When Al<sub>In</sub> (site 3 of 4) in In<sub>4</sub>Ga<sub>3</sub>As<sub>7</sub> in Cm (1 in 12) is calculated with DFT-LDA (remark: doubtful: it includes the strain energy of another functional's geometry), the substitution energy is -0.54 eV.
When Au<sub>2</sub>AgIn(100) in I-4m2 (4.1 Å film) is calculated with HSEsol+SOC (remark: doubtful: it includes the strain energy of another functional's geometry), the surface energy is 0.99 J/m².
As measured, NiAl (CsCl structure (B2), Pm-3m) has a work function of 4.81 eV ((110) face, photoemission low-energy cutoff). We ran DFT (PBEsol) on NiAl(11-20) in P3m1 (8.2 Å film) and found that its work function is 4.35 eV.
When Mn<sub>As</sub> in CdAs<sub>2</sub> in I4<sub>1</sub>22 (1 in 16) is calculated with r2SCAN meta-GGA, the lattice constant c is 4.662 Å, the mean distance from the doped site to its 4 nearest neighbours is 2.650 Å and the change in volume per atom is 0.069 %.
When the (110) surface of Fe5GaAl4 in P4/mmm (8.1 Å film) is calculated with HSE06 hybrid DFT (remark: doubtful: it includes the strain energy of another functional's geometry), the surface energy is 0.51 J/m².
When the (110) surface of Zr2Ag3 in I4/mmm (4.7 Å film) is calculated with HSE06 hybrid DFT, the theoretical band gap is 0.00 eV.
When a nanosheet of InGaSSe in Cm (1 layer) is calculated with PET-OMat-S+D3(BJ) (machine-learned potential), the cleavage energy is 0.38 J/m².
We ran HSE06 hybrid DFT on Si<sub>Ti</sub> in B2 TiRu (1 in 16) (remark: doubtful: it includes the strain energy of another functional's geometry) and found that its substitution energy is -0.40 eV.
We ran HSE06 hybrid DFT on neutral N<sub>i</sub> in LaY<sub>2</sub>Pd<sub>9</sub> in P4/mmm (24-atom cell, from the pure elements) (remark: doubtful: it includes the strain energy of another functional's geometry) and found that its formation energy is 2.13 eV.
When Ti<sub>5</sub>VPb<sub>2</sub>O in Cm is calculated with r2SCAN meta-GGA, the mean distance from Ti to its nearest neighbour is 2.104 Å and the mean distance from V to its nearest neighbour is 2.034 Å.
We ran DFT (PBEsol) on LaYSbO<sub>2</sub> in I4mm and found that its formation energy is -2.75 eV per atom.
When Mg<sub>2</sub>CdZnO<sub>4</sub>(100) in I-42m (9.4 Å film) is calculated with HSE06 hybrid DFT (remark: doubtful: it includes the strain energy of another functional's geometry), the surface energy is 2.52 J/m².
We ran HSE06 hybrid DFT on S<sub>N</sub> (next to 1 Nb, 1 Ta and 4 Ti) in Ti<sub>2</sub>TaNbN<sub>4</sub> in I4/mmm (1 in 20) and found that its density of states within about 0.4 eV of the Fermi level is 0.317 states/eV per atom.
We ran DFT (PBEsol) on ScWF6 in Fm-3m and found that its density of states within about 0.4 eV of the Fermi level is 0.902 states/eV per atom.
When a neutral Li interstitial in PtInF6 in P-1 (32-atom cell) is calculated with DFT (PBEsol), the largest shift of a host atom is 0.566 Å.
We ran HSE06 hybrid DFT on IrNi<sub>5</sub> in P-62m and found that its density of states within about 0.2 eV of the Fermi level is 0.332 states/eV per atom, its spin polarisation near the Fermi level is -39.90 % and its largest spin moment on one atom is 0.993 μB.